Simulation summary

Formula; Space group; System; Functional; Remark; Volume [Å³ per atom]; experiment
Co3Ni2Cu2; R3m; at 9 GPa; EAM (force field); -; 10.7; -
Ag2CuAl; P4/mmm; -; EAM (force field); -; 15.8; -
InCuBi2O2S2; P-4m2; -; rev-vdW-DF2; -; 18.6; -
Sn3Ge5Te8; Cm; -; PBEsol; -; 27.8; -
RbInTe; Cmcm; -; PET-OMat-S (machine-learned potential); -; 41.1; -
CaBr2; Pnma; -; CHGNet 0.3.0+D3(BJ) (machine-learned potential); doubtful: it relaxed to a cell whose proportions differ from the given one's by over 8%; 32.7; CaBr2 (Pnnm): volume 32.74 Å³/atom (diffraction)
Mg2SiGe2; R3m; -; PBEsol; -; 24.3; -
CH4N2Te; P4/nmm; -; r²SCAN+D3(BJ); -; 13.3; -